DFT results

According to PBEsol, chalcopyrite CuInTe₂ (-1.5% uniaxial strain along [001]) has an average volume per atom of 29.5 Å3/atom. Measurements on unstrained CuInTe2 (I-42d) find a volume of 29.33 Å³/atom (diffraction). According to PET-MAD-S 1.6 (machine-learned potential), SnSi6C3Ge4 [R3m] has a K_0 of 105 GPa. According to HSE06, Nb₆Ti₇ [R3̄m] (on the lattice of Nb6Mn7) has a N(E) within ~0.4 eV of E_F of 0.771 states/eV per atom. At the PET-OMat-S (machine-learned potential) level, PbMgSe₂ [Cm] shows a polycrystalline transverse sound velocity of 2.068 km/s and a Debye temperature (elastic) of 233.1 K. At the PET-OMat-S (machine-learned potential) level, PdCuO₂ [R3̄m] shows a shear modulus (VRH average) of 39.50 GPa, an aggregate Young's modulus Y (VRH) of 109.0 GPa, an elastic stiffness constant C11 of 168.2 GPa, an elastic stiffness constant C12 of 111.9 GPa, an elastic stiffness constant C13 of 118.1 GPa and an elastic stiffness constant C33 of 448.4 GPa. According to PBEsol, spinel CuCr₂S₄ (started as Fd-3m) has an enthalpy of formation of -0.66 eV/atom. At the r²SCAN level, Zr7C3N4 [R-3m] (-1.5% uniaxial strain along [11-20], other dimensions held) shows an average nearest-neighbour interatomic distance of 2.282 Å, a shortest bond length from C to its first coordination sphere of 2.274 Å and a distance from C to its farthest first-shell neighbor of 2.354 Å. At the r2SCAN50 level, Cs₄AuH₃ [Fmmm] shows a calculated min. direct gap of 4.551 eV. According to MACE-MPA-0 (machine-learned potential), Sc₈ZrN₆ [R3̄] (at 1.5 GPa) has an average volume per atom of 14.1 Å3/atom. At the HSE06 level, ullmannite-type IrBiS (-2.4% uniaxial strain along [001]) shows a calculated min. direct gap of 1.758 eV, an E_strain of 9.512 meV atom⁻¹ and a σ (uniaxial, tension positive) of -6.615 GPa. According to PBEsol, BeCd₂HgS₄ [I4̄2m] has a strong-absorption onset (α = 10 μm⁻¹) of 2.510 eV, a R(589 nm) of 24.96 %, an optical constant n at 589 nm of 2.972, a k (589 nm) of 0.259, an optical constant n at 193 nm of 2.205 and a k (193 nm) of 1.898. According to HSE06, In₂Al₄As₅Sb [P3m1] (+1% biaxial strain in the (0001) plane) has a calculated VBM–CBM gap of 1.10 eV.